First-principles data

crystal & space group & system & functional & remark & result & lab value \\
\hline
trigonal CrSCl (chromium sulfide chloride) & P3m1, #156 & at 4 GPa & rev-vdW-DF2 & - & maximum site-projected spin moment 2.883 μ_B; magnetocrystalline anisotropy energy (positive for an easy axis) 0.015 meV/atom; volumetric magnetocrystalline anisotropy K$_{mc}$ (positive for easy axis, negative for easy plane) 0.141 MJ/m³; element-resolved orbital moment for the most magnetic element -0.016 μ_B & - \\
monoclinic MnS$_6$F$_2$ & C2/m, #12 & -3.6% (010) biaxial strain & HSE06 & - & maximum site-projected spin moment 4.220 μ_B & - \\
HfVO4 & C2/m & +1.6% biaxial strain in the (001) plane & r²SCAN & - & maximum site-projected spin moment 1.017 μ_B; energy relative to the unstrained structure 6.023 meV/atom; mean in-plane normal stress in the tension-positive convention 4.871 GPa & - \\
trigonal Nb$_3$Co$_8$Pt & P3m1, #156 & at 12 GPa & r²SCAN & - & maximum site-projected spin moment 1.532 μ_B & - \\
MnGaSbS & R3m & - & r²SCAN & not the ground state & maximum site-projected spin moment 4.444 μ_B & - \\
orthorhombic MnO$_2$ (manganese dioxide) & Pnnm, #58 & - & HSE06 & - & maximum site-projected spin moment 2.840 μ_B & MnO2 (P42/mnm): ordered moment 2.34 μB (for Mn) \\
rosiaite-type nickel antimonate & P$\bar{3}$1m, #162 & at 4.5 GPa & r²SCAN & - & maximum site-projected spin moment 1.708 μ_B & NiSb2O6 (P42/mnm) at ambient pressure: ordered moment 1.6 μB (for Ni, 1.5 K, neutron powder diffraction) \\
monoclinic Co$_2$Pt & C2/m, #12 & ↑↓↑↓ spin order & PBEsol & - & maximum site-projected spin moment 1.138 μ_B; energy relative to the state initialized with parallel spins 267.7 meV per Co atom; DOS within ~0.4 eV of E$_F$ 2.063 states/eV per atom & - \\
triclinic CuV$_2$O$_6$ (copper metavanadate) & P$\bar{1}$, #2 & -0.8% (001) biaxial strain & HSE06 & - & maximum site-projected spin moment 0.768 μ_B; energy relative to the unstrained structure 0.620 meV/atom; mean in-plane normal stress in the tension-positive convention -0.901 GPa & unstrained CuV2O6 (triclinic, P-1): ordered moment 0.72 μB (for Cu, 0 K, powder neutron diffraction with NMR extrapolation) \\
trigonal Li$_2$ReBr$_6$ & P$\bar{3}$1m, #162 & - & r²SCAN & not the ground state & maximum site-projected spin moment 2.201 μ_B & - \\
LiSc2OsO6 & P21/c & - & PBEsol+SOC & - & maximum site-projected spin moment 1.761 μ_B; largest magnitude of the atomic orbital moment μ$_L$ 0.113 μ_B & - \\
wolframite-type iron tungstate & - & +2.25% equibiaxial strain in (001), other strain components zero & HSE06 & - & maximum site-projected spin moment 3.694 μ_B & unstrained FeWO4 (P2/c): ordered moment 4.75 μB (for Fe, 30 K, neutron powder diffraction) \\
triclinic MnTiF$_6$ (manganese hexafluorotitanate) & P$\bar{1}$, #2 & - & r²SCAN & - & maximum site-projected spin moment 4.392 μ_B & - \\
BaTi2InO6 & Cm & on the lattice of BaTi2AlO6 & r²SCAN & - & maximum site-projected spin moment 0.731 μ_B & - \\
Sn$_{2}$Pd$_{2}$Nd & I4/mmm & -3% uniaxial strain along [100] & HSE06 & - & maximum site-projected spin moment 3.098 μ_B & - \\
rhombohedral CdCr$_2$VO$_6$ & R3, #146 & +1% strain applied along the [11$\bar{2}$0] axis & r²SCAN & - & maximum site-projected spin moment 2.578 μ_B; uniaxial stress (+ tensile, − compressive) 0.699 GPa & - \\
layered lithium chromium oxide & - & +0.8% strain applied along the [0001] axis & PBEsol & not the ground state & maximum site-projected spin moment 2.806 μ_B; energy relative to the unstrained structure 0.242 meV/atom; uniaxial stress (+ tensile, − compressive) 1.552 GPa & unstrained LiCrO2 (R-3m): ordered moment 2.68 μB (for Cr, give or take 0.13) \\
trigonal MnAs$_2$O$_6$ & P$\bar{3}$1m, #162 & parallel spin configuration & PBEsol & - & maximum site-projected spin moment 4.492 μ_B & - \\
triclinic C$_{12}$H$_{11}$Cl$_3$CoN$_6$ & P$\bar{1}$, #2 & at 0.5 GPa & r2SCAN+SOC & - & maximum site-projected spin moment 2.561 μ_B; largest magnitude of the atomic orbital moment μ$_L$ 0.088 μ_B & - \\
rhombohedral BaVF$_6$ & R$\bar{3}$m, #166 & - & r²SCAN & - & maximum site-projected spin moment 0.960 μ_B & - \\
orthorhombic SrCr$_2$NiF$_8$ & Cmmm, #65 & - & PBEsol & doubtful & maximum site-projected spin moment 3.017 μ_B & - \\
orthorhombic Ti$_3$VO$_8$ & Immm, #71 & -0.75% (100) biaxial strain & r²SCAN & - & maximum site-projected spin moment 0.974 μ_B; energy relative to the unstrained structure 1.568 meV/atom; mean in-plane normal stress in the tension-positive convention -2.947 GPa & - \\
triclinic CuAs$_2$O$_6$ & P$\bar{1}$, #2 & -0.8% strain applied along the [010] axis & rev-vdW-DF2 & - & maximum site-projected spin moment 0.567 μ_B; energy relative to the unstrained structure 0.456 meV/atom; uniaxial stress (+ tensile, − compressive) -1.055 GPa & - \\
monoclinic Sr$_2$RuZnO$_6$ & C2/m, #12 & - & HSE06 & - & maximum site-projected spin moment 1.393 μ_B & - \\